half-Heusler ZrCoSb / PBE0 / volume 18.2 Å³/atom
FeAl2O4 in Fd-3m, No. 227 / r2SCANh (remark: in its own antiferromagnetic order) / magnetic moment 0.00 μB/atom
Cr23C6 in Fm-3m, No. 225 / r2SCANh / magnetic moment 0.14 μB/atom
helvine (Be3Mn4Si3O12S) / MS2 / elastic constant C33 169 GPa / elastic constant C44 52.9 GPa / elastic constant C66 52.9 GPa
matlockite-type BaClF in P4/nmm, No. 129 / HSEsol / formation energy -3.50 eV/atom
B2 TlBr / OFR2 / formation energy -0.87 eV/atom [lab value: formation enthalpy = -172 kJ/mol (298 K)]
ZrAu2 in I4/mmm, No. 139 / SCAN / magnetic moment 0.06 μB/atom
cubic perovskite KNbO3 / vdW-DF3-opt2 / elastic constant C33 409 GPa / elastic constant C44 94.8 GPa / elastic constant C66 94.8 GPa [lab value: C44 = 90 GPa (cubic perovskite)]
trippkeite CuAs2O4 / revPBE (remark: it relaxed far from the starting structure) / volume 23.9 Å³/atom [lab value: volume = 14.65 Å³/atom (diffraction)]
RbCoF3 in Pm-3m, No. 221 / r2SCAN+D3, with PBEsol+U's ε∞ / static dielectric constant 6.4 [lab value: static permittivity = 6.32 (infrared reflectivity fit)]
CsYCdSe3 in Cmcm, No. 63 / LDA / lattice constant a 4.165 Å / lattice constant b 15.457 Å / lattice constant c 10.831 Å [lab value: a = 4.239, b = 15.819, c = 11.064 Å (153 K, diffraction, on the paper's own axes)]
LiSrAl3N4 in P-1, No. 2 / MS2 / theoretical least direct gap 3.47 eV
BN in F-43m, No. 216 / LAK / bulk modulus 380 GPa [lab value: bulk modulus = 400 GPa (zinc blende, Brillouin scattering)]
BaSi2O5 in Pnma, No. 62 / PBE / static dielectric constant 8.9 [lab value: static permittivity = 6.7 (polycrystal, 92% dense, Hakki-Coleman resonator)]
Ag2MoO4 in Fd-3m / vdW-DF3-opt2 / formation energy -1.26 eV/atom [lab value: formation enthalpy = -840.6 kJ/mol (298.15 K)]
UAl3 in Pm-3m / MS2 / volume 19.0 Å³/atom [lab value: volume = 19.23 Å³/atom (diffraction)]
C16 Zr2Ni in I4/mcm / RPBE / bulk modulus 112 GPa [lab value: bulk modulus = 119 GPa (CuAl2 type (C16), extrapolated to 0 K)]
K2AgVS4 in Fddd, No. 70 / r2SCAN+D4 / lattice constant a 5.778 Å / lattice constant b 12.887 Å / lattice constant c 22.054 Å [lab value: a = 5.807, b = 12.939, c = 22.296 Å (diffraction, on the paper's own axes)]
Pb5Ge3O11 in P3, No. 143 / r2SCAN+rVV10 / formation energy -1.60 eV/atom
rock-salt CsF in Fm-3m / r2SCAN / volume 27.4 Å³/atom [lab value: volume = 27.11 Å³/atom (diffraction)]
Na3WO4Cl in P4/nmm, on the r2SCAN structure / HSE06 / theoretical band gap 6.26 eV
Y5Sn3 in P6_3/mcm, No. 193 / vdW-DF-cx / lattice constant a 8.875 Å / lattice constant c 6.484 Å [lab value: a = 8.902, c = 6.536 Å (hexagonal, hP16)]
hexagonal MnPtGa in P6_3/mmc, No. 194 / vdW-DF-cx / lattice constant a 4.305 Å / lattice constant c 5.427 Å [lab value: a = 4.334, c = 5.583 Å (single crystal, 300 K, single-crystal X-ray diffraction)]
CTGS (Ca3Ga3TaSi2O14) / HSE06+D3 / static dielectric constant 24.0 [lab value: static permittivity = 16.29 (in the basal plane, 295 K, free)]
Cs2KMnF6 in Fm-3m, No. 225 / MS2 / volume 18.6 Å³/atom
hauerite (MnS2) in Pa-3, No. 205 / r2SCAN+D3 (remark: D3 may have made this false) / theoretical least direct gap 1.20 eV
K3GdF6 in P2_1/c, No. 14 / PBE+D3 / spin moment of Gd 6.78 μB
Ni3Si in Pm-3m / HSE06+D3 / magnetic moment 0.04 μB/atom
CrP4 in C2/c, No. 15 / PBE0 / Debye temperature 620 K
hcp Dy in P6_3/mmc, No. 194 / vdW-DF-cx / elastic constant C33 90.5 GPa / elastic constant C44 24.6 GPa / elastic constant C66 26.3 GPa [lab value: C33 = 78.7 GPa (hcp, single crystal, 298 K), C44 = 24.3 GPa (single crystal), C66 = 26.4 GPa (hexagonal, single crystal, 4.2 K)]
KFeO2 in Pbca, No. 61 / rVV10 / theoretical band gap 1.57 eV
rock-salt PbSe in Fm-3m / r2SCANh / theoretical least direct gap 0.99 eV [lab value: smallest direct gap = 0.29 eV (rocksalt, 300 K, direct)]